| compound | symmetry | system | method | remark | result | measured |
|---|---|---|---|---|---|---|
| rutile NbO$_2$ | - | - | r2SCAN | - | atomic volume 12 Å^3/atom | NbO2 (I41/a): volume 11.72 Å³/atom (diffraction) |
| Ta$_2$NbN$_3$ | No. 143 | uniaxial ε_[11-20] = -2.4%, ε$_⊥$ = 0 | r2SCAN | - | uniaxial tensile stress (negative in compression) -13.74 GPa | - |
| RbF | No. 194 | - | WC | without LO-TO splitting | ω$_{max}$(Γ) 175 1/cm | RbF (Fm-3m): highest zone-centre phonon 156 cm⁻¹ (far-infrared reflection) |
| phenacite-type Ge$_3$N$_4$ | - | initial space group P63/m | LDA | - | formation enthalpy -0.3 eV/atom | Ge3N4 (phase not stated): formation enthalpy -15.7 kcal/mol (298 K) |
| In3Al3P3Sb2As | Aem2 | - | PBE+D4 | doubtful: it includes the strain energy of another functional's geometry | formation enthalpy -0.2 eV/atom | - |
| Ag$_2$PbGeS$_4$ | No. 40 | - | PBEsol | - | computed minimum vertical band gap 1.250 eV | band gap 1.68 eV (orthorhombic) |
| CuAl$_3$ | No. 221 | - | PET-OMat-S (machine-learned potential) | - | compression modulus 106 GPa | - |
| CoZrNi$_2$Si$_4$ | No. 6 | - | PW91 | - | formation enthalpy -0.4 eV/atom | - |
| WMoS$_2$Se$_2$ | No. 156 | (0001)-plane biaxial strain: -2% | GFN1-xTB (tight binding) | - | computed minimum vertical band gap 0.900 eV | WMoS2Se2 (alloy, P63/mmc): optical gap 1.74 eV (nanostructure, UV-Vis absorbance) |
| anatase-type ZrO2 | I41/amd | - | PET-OMat-S (machine-learned potential) | - | Debye temperature from elastic constants 419.6 K | - |
| ScInAlN3 | P3m1 | - | HSE06 | - | computed band-gap energy 2.9 eV | - |
| ordered MoSe$_{0.75}$Te$_{1.25}$ | No. 156 | - | rev-vdW-DF2 | - | atomic volume 23 Å^3/atom | - |
| AlTaSe$_4$ | No. 187 | - | TPSS | doubtful: it includes the strain energy of another functional's geometry | formation enthalpy -0.6 eV/atom | - |
| Mg$_{10}$GeBi | No. 5 | biaxially strained by +2.4% in the (001) plane, cell otherwise fixed | PBE | doubtful | strain-induced change in total energy 6.248 meV/atom | - |
| InSb | No. 194 | - | WC | doubtful: it includes the strain energy of another functional's geometry | energy relative to wurtzite 95.14 meV/atom | - |
| Co6Pd | P-3m1 | +0.75% biaxial strain in the (0001) plane | PBEsol | doubtful | net magnetic moment μ 1.4 μ_B/atom | - |
| FeMoPBi | P3m1 | - | PBEsol | - | net magnetic moment μ 0.3 μ_B/atom | - |
| ZnSiN$_2$ | No. 160 | (0001)-plane biaxial strain: -1.6% | PBE | - | computed band-gap energy 0.7 eV | - |
| Na$_2$V$_2$O$_3$S$_3$ | No. 146 | cell parameters taken from Na$_2$Ta$_2$O$_3$S$_3$ | HSE06 | doubtful | net magnetic moment μ 0.1 μ_B/atom | - |
| bcc Fe | - | - | EAM (force field) | - | atomic volume 12 Å^3/atom | volume 11.76 Å³/atom (298 K, diffraction) |
| ReSeTe | No. 6 | - | r2SCAN+rVV10 | doubtful: it includes the strain energy of another functional's geometry | formation enthalpy -0.1 eV/atom | - |
| NaCl | - | - | PBE0@PBE | - | computed minimum vertical band gap 7.282 eV | band gap 8.5 eV (NaCl structure, approximate value) |
| Hf$_2$ZrSSe$_5$ | No. 156 | (0001)-plane biaxial strain: +1.6% | MACE-MPA-0+D3(BJ) (machine-learned potential) | - | atomic volume 24 Å^3/atom | - |
| SnSe | - | sheet | PBEsol | - | electron affinity (EA) 3.5 eV | - |